crystal & symmetry & case & experimental value & functional & calculated energy band gap [eV] \\
\hline
hexagonal LiO & P63/mmc & started as P63/mmc & optical gap 3.0 eV (powder, 295 K, UV/Vis diffuse reflectance) & HSE06 hybrid DFT & 4.37 \\
Ba$_2$RuCoO$_6$ & Fm$\bar{3}$m & - & - & WC & 0.00 \\
ScSi2 & P6/mmm & - & - & HSE06 hybrid DFT & 0.00 \\
tellurium & P3$_1$21 & under uniaxial strain of +2.4% in the [0001] direction, other dimensions fixed & unstrained Te (P3221): band gap 0.32 eV & HSE06 hybrid DFT & 0.81 \\
Sc$_2$Cu$_2$Al$_2$InSn & Cmmm & +1.5% isotropic strain within the (100) plane & - & r2SCAN+SOC & 0.00 \\
Al2NP & R3m & +1.6% biaxial strain in the (10-10) plane & - & r2SCAN+D3(BJ) & 0.00 \\
ruthenium tetraphosphide & C222$_1$ & - & RuP4 (r, CdP4 type, P21/c): band gap 0.38 eV (powder, 300 to 500 K, thermal gap, twice the resistivity activation energy, resistivity vs temperature) & HSE06 hybrid DFT & 1.53 \\
KH$_2$PO$_3$S & Cm & +2% isotropic strain within the (001) plane & - & vdW-DF & 4.38 \\
CsYO2 & P63/mmc & at 10 GPa & - & HSE06 hybrid DFT & 4.22 \\
Nb4Zn3 & P6/mmm & on the lattice of Nb4Al3 & - & HSE06 hybrid DFT & 0.00 \\
InTlF$_6$ & R$\bar{3}$ & - & - & HSE06 hybrid DFT & 4.68 \\
CaBi2TiO6 & R3 & - & - & QSGW & 4.84 \\
ferroelectric orthorhombic zirconium oxide & - & +3% equibiaxial strain in (010), other strain components zero & unstrained ZrO2 (phase not stated): band gap 5.8 eV (indirect) & r2SCAN meta-GGA & 4.41 \\
Mg$_2$CdZnO$_4$ & Pm & uniaxial strain ε = +0.8% along [100] & - & r2SCAN meta-GGA & 1.94 \\
Pd$_4$Ag & R$\bar{3}$m & uniaxial strain ε = +1% along [11$\bar{2}$0] & - & DFT (PBEsol) & 0.00 \\
Ir$_3$SiO$_8$ & Immm & - & - & r2SCAN+rVV10 & 0.00 \\
Sc$_6$AsP$_2$Sb$_3$ & C2/m & - & - & HSE12s+SOC & 0.00 \\
LaRh$_6$Ge$_4$ & P$\bar{6}$m2 & - & - & DFT (PBEsol) & 0.00 \\
In2Ge2O5 & P-3m1 & - & - & r2SCAN meta-GGA & 0.49 \\
Ag$_8$Ga & I4/mmm & with the lattice vectors of Ag$_8$Pb & - & r2SCAN meta-GGA & 0.00 \\
Hf$_6$AlGaN & F$\bar{4}$3m & with the lattice vectors of Hf$_6$InGaN & - & HSE06 hybrid DFT & 0.00 \\
Ba$_2$Mn$_2$Rh$_2$As$_3$P & C2 & - & - & DFT (PBEsol) & 0.00 \\
Al3GaBP5 & Cm & +2% uniaxial strain along [001], other dimensions held & - & DFT-LDA & 0.98 \\
TiC & P-6m2 & - & - & MS-B86bl & 0.00 \\